GGA-PBEsol run on CNRuW in P6̄m2, at 9 GPa finished: mean atomic volume = 9.8 Å³/atom
MACE-MPA-0 (machine-learned potential) run on AgMn₃N in P4̄m2 (remark: doubtful) finished: mean atomic volume = 12.4 Å³/atom; vs measured: AgMn3N (Pm-3m): volume 12.99 Å³/atom (diffraction)